{"compound": "YSn3N4", "space_group": "P6_3/mmc", "method": "DFT-PBEsol", "heat of formation [eV per atom]": -0.2}
{"compound": "C6H18Cr2N12", "space_group": "R-3", "method": "rVV10", "lowest ω_opt(Γ) (< 0 if imaginary) [cm-1]": 68.12}
{"compound": "Mn3Ni2IrSi6", "space_group": "C2/m", "method": "SevenNet-0 (machine-learned potential)", "lowest ω_opt(Γ) (< 0 if imaginary) [cm-1]": 50.05}
{"compound": "Ag6Pd2Sn3Sb", "space_group": "Pmm2", "method": "hybrid DFT (HSE06)", "heat of formation [eV per atom]": 0.1}
{"compound": "BaMg2AgSi", "space_group": "I4mm", "method": "optPBE-vdW", "atomic volume [Å^3/atom]": 25}
{"compound": "Cd3AsCl2Br", "space_group": "Pm", "method": "MACE-MPA-0 (machine-learned potential)", "heat of formation [eV per atom]": -0.8}
{"compound": "PdCu2Sn4", "space_group": "C2/m", "method": "hybrid DFT (HSE06)", "atomic volume [Å^3/atom]": 20}
{"compound": "A15 V3Pt", "space_group": "Pm-3n", "method": "MS1", "average DOS within approximately ±0.2 eV of the Fermi level [states/eV per atom]": 1.302}
{"compound": "CaTlInPbCl6", "space_group": "R3", "method": "PET-OMat-S (machine-learned potential)", "remark": "without LO-TO splitting", "highest phonon wavenumber at q = 0 (without LO–TO splitting) [cm-1]": 231}
{"compound": "MnGa2S2Se2", "space_group": "P1", "method": "DFT-PBEsol", "m_e* [m0]": 0.75}
{"compound": "U2Fe3Al", "space_group": "P6_3/mmc", "method": "DFT-PBEsol", "remark": "doubtful", "elastic stiffness coefficient c13 [GPa]": 109.9, "elastic stiffness coefficient c33 [GPa]": 263.8, "elastic stiffness coefficient c44 [GPa]": 13.30, "largest atomic spin magnetic moment [μB]": 0.960, "Poisson's ratio (Voigt–Reuss–Hill average)": 0.440, "polycrystalline longitudinal elastic wave velocity v_l [km/s]": 3.865}
{"compound": "YGa", "space_group": "Cmcm", "system": "uniaxial strain ε = +1% along [100]", "method": "DFT (r2SCAN)", "lattice parameter a [Å]": 4.382, "b [Å]": 10.83, "c-axis length [Å]": 4.051, "calculated density [g/cc]": 5.484, "mean NN distance [Å]": 2.830, "shortest Ga nearest-neighbour distance [Å]": 2.599, "lab value": "YGa (Cmcm): a = 4.302, b = 10.86, c = 4.073 Å (diffraction, on the paper's own axes)"}
{"compound": "Mg3WNi12", "space_group": "P4/mmm", "method": "DFT (r2SCAN)", "atomic volume [Å^3/atom]": 12}
{"compound": "MgCdSeTe", "space_group": "R3m", "system": "-1% equibiaxial strain in (10-10)", "method": "GW (G0W0 from r²SCAN)", "computed bandgap [eV]": 2.2}
{"compound": "Pt2Al", "space_group": "Pmma", "system": "-1.5% equibiaxial strain in (001)", "method": "DFT (r2SCAN)", "lattice parameter a [Å]": 16.13, "b [Å]": 3.865, "c-axis length [Å]": 5.540, "calculated density [g/cc]": 16.05, "mean NN distance [Å]": 2.580, "shortest Al nearest-neighbour distance [Å]": 2.502, "lab value": "Pt2Al (Pmma): a = 16.297, b = 3.921, c = 5.439 Å (on the paper's own axes)"}
{"compound": "MgZn3SeTe3", "space_group": "Amm2", "method": "DFT (r2SCAN)", "computed smallest direct gap [eV]": 1.167}
{"compound": "Pb2Sn6Se7S", "space_group": "Cm", "method": "hybrid DFT (HSE06)", "atomic volume [Å^3/atom]": 28}
{"compound": "Rh2RuAl4", "space_group": "R3m", "system": "+2% equibiaxial strain in (0001)", "method": "r²SCAN+rVV10", "atomic volume [Å^3/atom]": 15}
{"compound": "Sr4Bi2O", "space_group": "I4mm", "method": "MACE-MPA-0 (machine-learned potential)", "remark": "doubtful", "bulk modulus [GPa]": 40}
{"compound": "Na2Ta2Se3S", "space_group": "P3m1", "system": "+1% equibiaxial strain in (0001)", "method": "hybrid DFT (HSE06)", "strain perpendicular to the (0001) plane [%]": -0.571}
{"compound": "PdAgCuO4", "space_group": "Imma", "method": "WC", "average DOS within approximately ±0.4 eV of the Fermi level [states/eV per atom]": 0.481}
{"compound": "MgHg3Se2Te2", "space_group": "Cmm2", "system": "with the lattice vectors of MgCd3Se2Te2", "method": "r²SCAN0", "computed smallest direct gap [eV]": 1.507, "median optical transition energy [eV]": 5.051}
{"compound": "Ta2VFe3", "space_group": "R-3m", "system": "120° spin configuration", "method": "DFT (LDA)", "average DOS within approximately ±0.2 eV of the Fermi level [states/eV per atom]": 1.442, "largest atomic spin magnetic moment [μB]": 0.001}
{"compound": "C6H11NO2", "space_group": "P-1", "system": "+0.5% uniaxial strain along [010]", "method": "r²SCANh", "remark": "doubtful: a label or description may not fit the structure that was computed", "computed smallest direct gap [eV]": 6.274}
{"compound": "IrPb2", "space_group": "Fm-3m", "system": "with the lattice vectors of IrSn2", "method": "OFR2", "average DOS within approximately ±0.2 eV of the Fermi level [states/eV per atom]": 0.359, "avg. Fermi velocity v_F [10⁵ m/s]": 8.452}
{"compound": "Pb5STe2Se2", "space_group": "Imm2", "system": "+1.5% uniaxial deformation along [010], cell otherwise fixed", "method": "GFN1-xTB (tight binding)", "energy difference ΔE with respect to the unstrained lattice [meV/atom]": 5.039, "uniaxial tensile stress (negative in compression) [GPa]": 3.877}
{"compound": "Zn4HgSeTe4", "space_group": "I4mm", "method": "DFT-PBEsol", "atomic volume [Å^3/atom]": 24}
{"compound": "Na2SrCdSb2", "space_group": "P-4m2", "method": "DFT-PBEsol", "polycrystalline shear modulus in the Voigt-Reuss-Hill approximation [GPa]": 10.41, "E_VRH [GPa]": 27.21, "elastic stiffness coefficient c11 [GPa]": 44.80, "elastic stiffness coefficient c12 [GPa]": 11.07, "elastic stiffness coefficient c13 [GPa]": 13.55}
{"compound": "UB12", "space_group": "Fm-3m", "method": "r²SCAN+D3(BJ)", "atomic volume [Å^3/atom]": 8, "lab value": "volume = 8.01 Å³/atom (diffraction)"}
{"compound": "C14H4I6N4", "space_group": "P-1", "method": "HSE06+D3(BJ)", "m_e* [m0]": 4.60}
{"compound": "Au3Cu", "space_group": "Pm-3m", "system": "-2% biaxial strain in the (111) plane", "method": "PET-MAD-S 1.6 (machine-learned potential)", "energy difference ΔE with respect to the unstrained lattice [meV/atom]": 7.648, "avg. in-plane stress (+ = tension) [GPa]": -4.040}
{"compound": "Y4Ag4Se3STe4", "space_group": "Pm", "system": "[001]–[010] shear strain: +3.6%", "method": "DFT-PBEsol", "directional harmonic mean hole mass ⟨1/m_h*⟩⁻¹ [m0]": 0.584, "energy difference ΔE with respect to the unstrained lattice [meV/atom]": 1.964, "τ [GPa]": 0.651}